We ran PET-OMAD-S (machine-learned potential) on tetragonal Ti₃Ir₂Pt (space group P4/mmm, No. 123) (biaxially strained by -2.4% in the (001) plane) (remark: without LO-TO splitting) and found that its maximum zone-center phonon frequency (no LO-TO splitting) is 286 1/cm.
When VRuIrPt (space group Pmmm) (on the lattice of VFeIrPt) is calculated with MACE-MPA-0 (machine-learned potential), the lowest zone-center optical phonon frequency (negative if imaginary) is 125.0 1/cm.
We ran DFT-LDA on trigonal HgGeS (space group P3m1, No. 156) (biaxially strained by +2.4% in the (0001) plane) (remark: doubtful: it relaxed to a cell whose proportions differ from the given one's by over 8%) and found that its near-Fermi-level density of states (DOS, window half-width ≈ 0.2 eV) is 0.188 states/eV per atom, its ⟨v_F⟩ is 7.307 10⁵ m/s, its E_strained − E_unstrained is 1.996 meV/atom and its ⟨σ_∥⟩ (tension positive) is 0.095 GPa.
We ran r²SCAN on Mg2Hg3Zn3S8 (space group P3m1) and found that its electron effective mass is 0.17 m_e.
We ran GGA-PBEsol on rhombohedral KAlS₂ (space group R3̄m, No. 166) and found that its lowest zone-center optical phonon frequency (negative if imaginary) is 116.7 1/cm, its one-third of the trace of the high-frequency dielectric tensor is 5.125, its mean κ_lat (T = 300 K) is 5.029 W/(m·K), its in-plane (⊥ c) lattice thermal conductivity at room temperature is 5.779 W/(m·K), its c-axis lattice thermal conductivity at room temperature is 3.529 W/(m·K) and its mean phonon thermal conductivity κ_ph at room temperature, excluding phonon-isotope scattering is 5.066 W/(m·K).
When C4F12P2 (space group P-1) (at 1.5 GPa) is calculated with r²SCAN+D3(BJ), the ρ_calc is 2.577 g/cm³, the mean distance to the closest neighbouring atom is 1.400 angstrom, the min. P–1NN distance is 1.899 angstrom and the maximum first-shell bond length around phosphorus is 1.908 angstrom.
When B2 NiAl (uniaxial strain ε = +2% along [110]) is calculated with WC, the near-Fermi-level density of states (DOS, window half-width ≈ 0.2 eV) is 0.420 states/eV per atom and the ⟨v_F⟩ is 6.938 10⁵ m/s.
We ran MS-PBEl on monoclinic NaLiCs₂S₂ (space group C2/m, No. 12) and found that its electron effective mass is 0.36 m_e.
When Li2CdCl2Br2 (space group Cmmm) (on the lattice of Li2MgCl2Br2) is calculated with GGA-PBEsol (remark: without LO-TO splitting), the maximum zone-center phonon frequency (no LO-TO splitting) is 315 1/cm.
When orthorhombic CaSnSb₂O₈ (space group Cmmm, No. 65) is calculated with revTPSS (remark: doubtful: it includes the strain energy of another functional's geometry), the ΔE_f is -1.78 eV per atom.
We ran r²SCAN on orthorhombic GaAl₃N₄ (space group Amm2, No. 38) (biaxially strained by -0.5% in the (001) plane) (remark: without LO-TO splitting) and found that its maximum zone-center phonon frequency (no LO-TO splitting) is 745 1/cm.
We ran GGA-PBEsol on tetragonal GaAlP₂ (space group P4̄m2, No. 115) (uniaxial strain ε = +1.5% along [100]) (remark: without LO-TO splitting) and found that its maximum zone-center phonon frequency (no LO-TO splitting) is 433 1/cm.
When orthorhombic Sr₂TaNO₃ (space group Cmcm, No. 63) (biaxially strained by -2.4% in the (010) plane) is calculated with DFT-LDA, the calculated VBM–CBM gap is 0.81 eV.
We ran PBEsol+D3(BJ) on orthorhombic MgCd₂S₂Se (space group Imm2, No. 44) (under 3 GPa) and found that its lowest zone-center optical phonon frequency (negative if imaginary) is 34.40 1/cm.
When chalcopyrite CdSnP2 (space group I-42d) is calculated with GGA-PBEsol, the lowest zone-center optical phonon frequency (negative if imaginary) is 56.16 1/cm, the mean κ_lat (T = 300 K) is 17.29 W/(m·K), the in-plane (⊥ c) lattice thermal conductivity at room temperature is 17.18 W/(m·K), the c-axis lattice thermal conductivity at room temperature is 17.53 W/(m·K) and the mean phonon thermal conductivity κ_ph at room temperature, excluding phonon-isotope scattering is 18.22 W/(m·K). Experimentally, it has a thermal conductivity of 14 W/(m K) (chalcopyrite, 300 K).
We ran EAM (force field) on orthorhombic W₄Mo (space group Fmmm, No. 69) (uniaxial strain ε = +1.6% along [010]) and found that its E_strained − E_unstrained is 4.860 meV/atom and its uniaxial stress σ (positive in tension) is 6.157 GPa.
When cubic FeSi (space group Pm3̄m, No. 221) (under 6 GPa) is calculated with PET-OMAD-S (machine-learned potential), the B_0 is 269 GPa. Measurements on FeSi (Pm-3m) find a bulk modulus of 225 GPa (powder, experimental equation of state to 67 GPa).
We ran MACE-MPA-0+D3(BJ) (machine-learned potential) on monoclinic Bi₂Te₃ (space group C2/m, No. 12) and found that its mean atomic volume is 33.9 A^3/atom. In the lab, Bi2Te3 (R-3m) shows a volume of 33.95 Å³/atom (diffraction).
When TaNb3AsP3 (space group Pmm2) is calculated with GGA-PBEsol, the ΔE_f is -1.00 eV per atom.
When orthorhombic Ca₄SeTe₃ (space group Cmmm, No. 65) is calculated with DFT-LDA, the B_0 is 47 GPa.
We ran GGA-PBEsol on tetragonal Na₂CuAsS₄ (space group I4̄2m, No. 121) and found that its ΔE_f is -0.50 eV per atom.
We ran HSE on triclinic Ag₂InGaTeSe₃ (space group P1, No. 1) and found that its mean atomic volume is 28.1 A^3/atom.
We ran PET-OMAD-S (machine-learned potential) on triclinic GePbSi₃C₄Sn (space group P1, No. 1) and found that its mean atomic volume is 14.5 A^3/atom.
When orthorhombic VHf₂NbC₄ (space group Cmmm, No. 65) (keeping the VTa₂NbC₄ lattice) is calculated with HSE, the near-Fermi-level density of states (DOS, window half-width ≈ 0.2 eV) is 0.289 states/eV per atom.
When corundum-type In2O3 (space group R-3c) (+1.5% biaxial strain in the (11-20) plane) is calculated with HLE16, the one-third of the trace of the high-frequency dielectric tensor is 3.986 and the long-wavelength index of refraction (isotropic average) is 1.996. In the lab, unstrained In2O3 (bixbyite, Ia-3) shows an electronic permittivity of 4.6. In the lab, unstrained In2O3 (cubic, Ia-3) shows a refractive index of 2.093 (at 589 nm).
We ran PBEsol+DMFT on tetragonal PbNi₂Sn₂O₇ (space group I4/mmm, No. 139) (remark: not the ground state) and found that its max. long-lived d moment (PM state) is 1.885 Bohr magnetons and its maximum short-time (τ = 0) d-shell moment is 1.915 Bohr magnetons.
We ran r²SCAN0 on monoclinic Mg₂Zn₂S₃Se (space group Pm, No. 6) (uniaxial strain ε = +0.8% along [010]) and found that its calculated E_g^dir is 4.432 eV.
We ran r²SCAN on rhombohedral W₄Pt (space group R3̄m, No. 166) (keeping the V₄Pt lattice) (remark: doubtful) and found that its ω_p ∥ c is 6.810 eV.
We ran N12 on tetragonal MgTi₂Cr (space group P4/mmm, No. 123) and found that its elastic modulus C13 is 68.49 GPa, its elastic modulus C33 is 85.03 GPa, its elastic modulus C44 is 7.78 GPa, its VRH Poisson's ratio is 0.421, its isotropic aggregate V_P is 5.024 km s⁻¹ and its transverse elastic wave velocity in the polycrystal is 1.859 km s⁻¹.
We ran HSE on hexagonal Ni₃InSn₂ (space group P6/mmm, No. 191) ((0001)-plane biaxial strain: +3%, cell clamped out of plane) and found that its calculated VBM–CBM gap is 0.00 eV.
We ran r²SCAN on Fe2Pd3Cu (space group P4/mmm) (on the lattice of Fe2Pd3Au) and found that its near-Fermi-level density of states (DOS, window half-width ≈ 0.2 eV) is 0.673 states/eV per atom, its spin polarization near E_F is -59.28 % and its maximum atom-resolved spin moment is 3.370 Bohr magnetons.
We ran HSE on tetragonal MgLa₂GaN (space group P4/mmm, No. 123) and found that its mean atomic volume is 22.7 A^3/atom.